crystal; space group; case; experiment; method; remark; result
rhombohedral aluminum carbide; -; neutral vacancy on the Al sublattice (site 2 of 2), calculated in a cell of 28 atoms; undoped Al4C3 (R-3m): band gap = 2.3 eV (single crystal, optical absorption); HSE03; -; "calculated largest spacing between adjacent energy levels near the Fermi level 2.059 eV; calculated occupied-unoccupied gap 0.000 eV"
Li2TaNbO6; R3; neutral antisite Nb on the Ta sublattice, calculated in a cell of 40 atoms; -; DFT-PBEsol; -; "calculated largest spacing between adjacent energy levels near the Fermi level 3.531 eV; calculated occupied-unoccupied gap 3.531 eV"
LiMgAs; F-43m; neutral Mg vacancy, 48-atom cell; -; vdW-DF2; doubtful: the moment doesn't fit the electron count, so bands are partly filled on this k-mesh; "calculated largest spacing between adjacent energy levels near the Fermi level 1.902 eV; calculated occupied-unoccupied gap 0.000 eV"
BaSr2Ti3O9; P-3m1; -; -; AM05; -; "calculated largest spacing between adjacent energy levels near the Fermi level 1.709 eV; calculated occupied-unoccupied gap 1.709 eV"
BiSb3Te4Se2; -; neutral vacancy on the Sb sublattice (next to 3 Se and 3 Te) in a sheet, calculated in a cell of 20 atoms; -; HSEsol; -; "calculated largest spacing between adjacent energy levels near the Fermi level 0.865 eV; calculated occupied-unoccupied gap 0.000 eV"
2H-tungsten diselenide; -; neutral vacancy on the Se sublattice, calculated in a cell of 24 atoms; undoped WSe2 (P63/mmc): band gap = 1.2 eV (indirect); HSE06@PBE; -; "calculated largest spacing between adjacent energy levels near the Fermi level 1.064 eV; calculated occupied-unoccupied gap 1.064 eV"
Ga2AlPAs2; I-4m2; Zn substituting for Al, 1 in 5; -; DFT-PBEsol; -; "calculated largest spacing between adjacent energy levels near the Fermi level 1.184 eV; calculated occupied-unoccupied gap 0.000 eV"
Li2TiWO6; R3; -; -; DFT-PBE; -; "calculated largest spacing between adjacent energy levels near the Fermi level 2.932 eV; calculated occupied-unoccupied gap 2.932 eV"
ordered Sc0.5In0.5N; R-3m; -; -; PBE0; -; "calculated largest spacing between adjacent energy levels near the Fermi level 3.788 eV; calculated occupied-unoccupied gap 3.788 eV"
ZnAlGaSe4; I-4; -; -; DFT-PBEsol; -; "calculated largest spacing between adjacent energy levels near the Fermi level 1.893 eV; calculated occupied-unoccupied gap 1.893 eV"
Ge2SiN4; Pm; C incorporated on the N sublattice (site 4 of 8), on 1 of 16 sublattice sites; -; HSE06@PBE; doubtful; calculated largest spacing between adjacent energy levels near the Fermi level 1.898 eV
SiC (silicon carbide); P3m1; N incorporated on the C sublattice (site 2 of 5), on 1 of 20 sublattice sites; undoped SiC (4H, P63mc): band gap = 3.26 eV (300 K); DFT-HSE06; -; "calculated largest spacing between adjacent energy levels near the Fermi level 1.838 eV; calculated occupied-unoccupied gap 0.000 eV"